First-principles data

DFT-PBEsol predicts that Zr7Co6 in R-3m, no. 166 has a density of 8.102 g/cm³, a mean distance to the nearest neighbour of 2.626 Å, a lattice constant a of 5.182 Å, a lattice constant c of 26.23 Å and a mean distance from the Zr site to its first shell of neighbours of 2.934 Å.
DFT-PBEsol gives BaCdAsF in P4/nmm, no. 129 a density of 6.325 g/cm³, a mean distance to the nearest neighbour of 2.698 Å, a lattice constant a of 4.379 Å, a lattice constant c of 9.411 Å and a mean distance from the As site to its 4 nearest neighbours of 2.767 Å. When BaCdAsF (P4/nmm) is measured, a = 4.401 Å (powder).